compound & symmetry & case & observed & functional & result \\
\hline
CuNi$_4$Pt$_3$ & I4/mmm & under an applied pressure of 15 GPa & - & DFT-PBEsol & lattice constant a 3.680 Å; lattice constant c 13.82 Å; density 15.68 g/cm³; mean distance to the nearest neighbour 2.508 Å \\
Bi$_3$Se$_3$O$_2$ & I4/mmm & - & - & r2SCAN+D3(BJ) & lattice constant a 4.016 Å; lattice constant c 44.76 Å; density 8.241 g/cm³; mean distance to the nearest neighbour 2.493 Å; shortest distance from O to its first shell of neighbours 2.360 Å; longest distance from O to its first shell of neighbours 2.362 Å \\
TiWSr$_2$O$_6$ & C2/m & -2.4% [100] uniaxial strain & - & DFT-PBEsol & lattice constant a 9.689 Å; lattice constant b 5.590 Å; lattice constant c 5.531 Å; density 6.950 g/cm³; mean distance to the nearest neighbour 2.101 Å; shortest distance from O to its first shell of neighbours 1.944 Å \\
CdZrN2 & I41/amd & +1.5% uniaxial strain along [001] & - & DFT-HSE06 & lattice constant a 4.525 Å; lattice constant c 10.14 Å; density 7.412 g/cm³; mean distance to the nearest neighbour 2.233 Å; shortest distance from N to its first shell of neighbours 2.216 Å; longest distance from N to its first shell of neighbours 2.285 Å \\
ordered Cd$_{0.75}$Mg$_{0.25}$S$_{0.5}$Se$_{0.5}$ & Cmmm & +1% [010] uniaxial strain & - & DFT-r2SCAN & lattice constant a 7.825 Å; lattice constant b 11.14 Å; lattice constant c 3.902 Å; density 5.701 g/cm³; mean distance to the nearest neighbour 2.740 Å; shortest distance from Mg to its first shell of neighbours 2.695 Å \\
A15 SnTa$_3$ & - & under an applied pressure of 8 GPa & SnTa3 (A15, Pm-3n) at ambient pressure: a = 5.28 Å (high state of order) & DFT-r2SCAN & lattice constant a 5.231 Å; density 15.35 g/cm³; mean distance to the nearest neighbour 2.693 Å; shortest distance from Ta to its first shell of neighbours 2.615 Å; longest distance from Ta to its first shell of neighbours 3.203 Å; change in volume -3.794 % \\
Cu$_2$CaO$_3$ & Pmmn & biaxially strained by -0.5% in the (001) plane & Cu2CaO3 (Pmmn): a = 9.946, b = 4.079, c = 3.46 Å (on the paper's own axes) & DFT-r2SCAN & lattice constant a 4.053 Å; lattice constant b 10.07 Å; lattice constant c 3.570 Å; density 4.904 g/cm³; mean distance to the nearest neighbour 1.926 Å; shortest distance from O to its first shell of neighbours 1.855 Å \\
AuCu$_5$Co$_4$Hf$_6$ & Amm2 & - & - & DFT-r2SCAN & lattice constant a 6.351 Å; lattice constant b 11.66 Å; lattice constant c 6.691 Å; density 12.21 g/cm³; mean distance to the nearest neighbour 2.562 Å; shortest distance from Cu to its first shell of neighbours 2.576 Å \\
Ti2Co & I4/mmm & +2.4% uniaxial strain along [110] & - & DFT-PBEsol & lattice constant a 2.978 Å; lattice constant c 9.382 Å; density 6.176 g/cm³; mean distance to the nearest neighbour 2.536 Å; shortest distance from Ti to its first shell of neighbours 2.536 Å; longest distance from Ti to its first shell of neighbours 3.230 Å \\
C4H2N4S4 & C2/c & - & a = 9.706, b = 4.898, c = 18.008 Å (single crystal, 291 K, single-crystal X-ray diffraction, on the paper's own axes) & HSE06+D3 & lattice constant a 9.727 Å; lattice constant b 4.920 Å; lattice constant c 17.91 Å; density 1.844 g/cm³; mean distance to the nearest neighbour 1.361 Å; β of the conventional cell 99.93 ° \\
V$_3$Ti$_3$C$_4$ & P3m1 & - & - & DFT-r2SCAN & lattice constant a 3.008 Å; lattice constant c 14.51 Å; density 5.031 g/cm³; mean distance to the nearest neighbour 2.048 Å \\
Pb3Cd3S2Te4 & P4mm & - & - & DFT-r2SCAN & lattice constant a 4.366 Å; lattice constant c 18.51 Å; density 7.215 g/cm³; mean distance to the nearest neighbour 2.870 Å \\